First-principles data

chalcopyrite ZnSnP₂ (I-42d, #122), -1% biaxial strain in the (001) plane by PBEsol => absorption edge at α = 10 μm⁻¹ 1.806 eV, spectral reflectance at 589 nm 42.67 %, refractive index at 589 nm 4.357, optical extinction coefficient at a wavelength of 589 nm 1.304, refractive index at 193 nm 1.269, optical extinction coefficient at a wavelength of 193 nm 2.565
rhombohedral MgZn₆S₇ (R3m, #160) by PBEsol => absorption edge at α = 10 μm⁻¹ 3.544 eV, spectral reflectance at 589 nm 21.55 %, refractive index at 589 nm 2.733, optical extinction coefficient at a wavelength of 589 nm 0.011, refractive index at 193 nm 2.244, optical extinction coefficient at a wavelength of 193 nm 2.276
rhombohedral Cd₄ZnO₅ (R3m, #160), at 8 GPa by r2SCAN => absorption edge at α = 10 μm⁻¹ 1.871 eV, spectral reflectance at 589 nm 13.56 %, refractive index at 589 nm 1.996, optical extinction coefficient at a wavelength of 589 nm 0.509, refractive index at 193 nm 1.856, optical extinction coefficient at a wavelength of 193 nm 0.558
orthorhombic ScCuO₃ (Pbcm, #57), on the lattice of YCuO3 by r2SCAN => absorption edge at α = 10 μm⁻¹ 1.588 eV, spectral reflectance at 589 nm 37.71 %, refractive index at 589 nm 2.928, optical extinction coefficient at a wavelength of 589 nm 1.837, refractive index at 193 nm 2.167, optical extinction coefficient at a wavelength of 193 nm 1.545
delafossite AgAlO₂ (R-3m, #166), -0.75% uniaxial strain along [11-20] by HLE16 => absorption edge at α = 10 μm⁻¹ 3.747 eV, spectral reflectance at 589 nm 12.52 %, refractive index at 589 nm 2.095, optical extinction coefficient at a wavelength of 589 nm 0.000, refractive index at 193 nm 1.241, optical extinction coefficient at a wavelength of 193 nm 1.034
cubic Sr₂HfPtO₆ (Fm-3m, #225), at 5 GPa by HSE06 => absorption edge at α = 10 μm⁻¹ 5.222 eV, spectral reflectance at 589 nm 12.59 %, refractive index at 589 nm 2.100, optical extinction coefficient at a wavelength of 589 nm 0.000, refractive index at 193 nm 2.756, optical extinction coefficient at a wavelength of 193 nm 0.418
monoclinic PdGeO₃ (C2/m, #12) by MVS => absorption edge at α = 10 μm⁻¹ 4.182 eV, spectral reflectance at 589 nm 15.71 %, refractive index at 589 nm 2.291, optical extinction coefficient at a wavelength of 589 nm 0.205, refractive index at 193 nm 1.639, optical extinction coefficient at a wavelength of 193 nm 1.202
tetragonal KSrBi (P4/nmm, #129) by HSE06 => absorption edge at α = 10 μm⁻¹ 2.187 eV, spectral reflectance at 589 nm 27.34 %, refractive index at 589 nm 3.135, optical extinction coefficient at a wavelength of 589 nm 0.403, refractive index at 193 nm 0.638, optical extinction coefficient at a wavelength of 193 nm 1.137
In2SnF6 (C2/m) by PBEsol => absorption edge at α = 10 μm⁻¹ 2.359 eV, spectral reflectance at 589 nm 17.88 %, refractive index at 589 nm 2.464, refractive index at 193 nm 1.527, optical extinction coefficient at a wavelength of 193 nm 0.908
rhombohedral YSiO (R-3m, #166) by PBE0-1/3 => absorption edge at α = 10 μm⁻¹ 3.249 eV, spectral reflectance at 589 nm 24.45 %, refractive index at 589 nm 2.956, optical extinction coefficient at a wavelength of 589 nm 0.000, refractive index at 193 nm 2.282, optical extinction coefficient at a wavelength of 193 nm 2.625
orthorhombic AsF₃ (Ama2, #40) by evGW@r2SCAN => absorption edge at α = 10 μm⁻¹ 10.60 eV, spectral reflectance at 589 nm 3.103 %, refractive index at 589 nm 1.428, optical extinction coefficient at a wavelength of 589 nm 0.000, refractive index at 193 nm 1.506, optical extinction coefficient at a wavelength of 193 nm 0.000
CaHF (P-43m) by SCAN+rVV10 => absorption edge at α = 10 μm⁻¹ 4.159 eV, spectral reflectance at 589 nm 7.076 %, refractive index at 589 nm 1.725, optical extinction coefficient at a wavelength of 589 nm 0.000, refractive index at 193 nm 2.003, optical extinction coefficient at a wavelength of 193 nm 0.314
trigonal Hf₂SnS₄Se₂ (P3m1, #156) by rev-vdW-DF2 => absorption edge at α = 10 μm⁻¹ 1.728 eV, spectral reflectance at 589 nm 40.26 %, refractive index at 589 nm 3.994, optical extinction coefficient at a wavelength of 589 nm 1.341, refractive index at 193 nm 1.933, optical extinction coefficient at a wavelength of 193 nm 2.520
tetragonal Pb₄CdTe₅ (I4/mmm, #139) by r2SCAN => absorption edge at α = 10 μm⁻¹ 1.444 eV, spectral reflectance at 589 nm 61.22 %, refractive index at 589 nm 5.271, optical extinction coefficient at a wavelength of 589 nm 3.878, refractive index at 193 nm 1.334, optical extinction coefficient at a wavelength of 193 nm 1.398
monoclinic Mg₂PbZnTe₄ (Pm, #6) by PBEsol => absorption edge at α = 10 μm⁻¹ 1.875 eV, spectral reflectance at 589 nm 38.04 %, refractive index at 589 nm 4.015, optical extinction coefficient at a wavelength of 589 nm 0.878, refractive index at 193 nm 1.145, optical extinction coefficient at a wavelength of 193 nm 2.175
orthorhombic ScAl₃N₄ (Amm2, #38), C2 order by TASK => absorption edge at α = 10 μm⁻¹ 5.208 eV, spectral reflectance at 589 nm 12.98 %, refractive index at 589 nm 2.127, optical extinction coefficient at a wavelength of 589 nm 0.000, refractive index at 193 nm 2.427, optical extinction coefficient at a wavelength of 193 nm 0.952
Nb2Os3Sn2 (R3m), -2% uniaxial strain along [0001] by r2SCAN => absorption edge at α = 10 μm⁻¹ 1.391 eV, spectral reflectance at 589 nm 55.24 %, refractive index at 589 nm 5.773, optical extinction coefficient at a wavelength of 589 nm 2.392, refractive index at 193 nm 1.553, optical extinction coefficient at a wavelength of 193 nm 2.575
SbTeBr (P3m1) by TM => absorption edge at α = 10 μm⁻¹ 1.768 eV, spectral reflectance at 589 nm 43.05 %, refractive index at 589 nm 4.554, optical extinction coefficient at a wavelength of 589 nm 1.066, refractive index at 193 nm 0.636, optical extinction coefficient at a wavelength of 193 nm 1.379
monoclinic Ba₃MoO₆ (C2/m, #12) by PBEsol => absorption edge at α = 10 μm⁻¹ 2.960 eV, spectral reflectance at 589 nm 19.91 %, refractive index at 589 nm 2.612, optical extinction coefficient at a wavelength of 589 nm 0.000, refractive index at 193 nm 2.551, optical extinction coefficient at a wavelength of 193 nm 0.845
scheelite-type CaWO₄ by HSE06 => absorption edge at α = 10 μm⁻¹ 6.050 eV, spectral reflectance at 589 nm 11.20 %, refractive index at 589 nm 2.006, optical extinction coefficient at a wavelength of 589 nm 0.000, refractive index at 193 nm 3.027, optical extinction coefficient at a wavelength of 193 nm 0.931; vs experimental value: refractive index = 1.92 (at 430 nm)
monoclinic YLuCd₂P₂O₂ (P2/m, #10) by BEEF-vdW => absorption edge at α = 10 μm⁻¹ 2.611 eV, spectral reflectance at 589 nm 31.43 %, refractive index at 589 nm 3.550, optical extinction coefficient at a wavelength of 589 nm 0.079, refractive index at 193 nm 1.297, optical extinction coefficient at a wavelength of 193 nm 1.956
rhombohedral BiAlBr₆ (R-3, #148) by r2SCAN => absorption edge at α = 10 μm⁻¹ 3.040 eV, spectral reflectance at 589 nm 19.62 %, refractive index at 589 nm 2.590, optical extinction coefficient at a wavelength of 589 nm 0.000, refractive index at 193 nm 1.304
chalcopyrite CdSnAs₂ (I-42d, #122), +1.5% biaxial strain in the (110) plane, other dimensions held by mTASK => absorption edge at α = 10 μm⁻¹ 1.740 eV, spectral reflectance at 589 nm 37.09 %, refractive index at 589 nm 3.791, optical extinction coefficient at a wavelength of 589 nm 1.072, refractive index at 193 nm 1.643, optical extinction coefficient at a wavelength of 193 nm 2.222; vs experimental value: unstrained CdSnAs2 (I-42d): refractive index = 3.7 (experimental value quoted from a compilation)
cubic LiNbCoAl (F-43m, #216) by r2SCAN => absorption edge at α = 10 μm⁻¹ 1.426 eV, spectral reflectance at 589 nm 68.39 %, refractive index at 589 nm 6.834, optical extinction coefficient at a wavelength of 589 nm 5.011, refractive index at 193 nm 2.096, optical extinction coefficient at a wavelength of 193 nm 1.995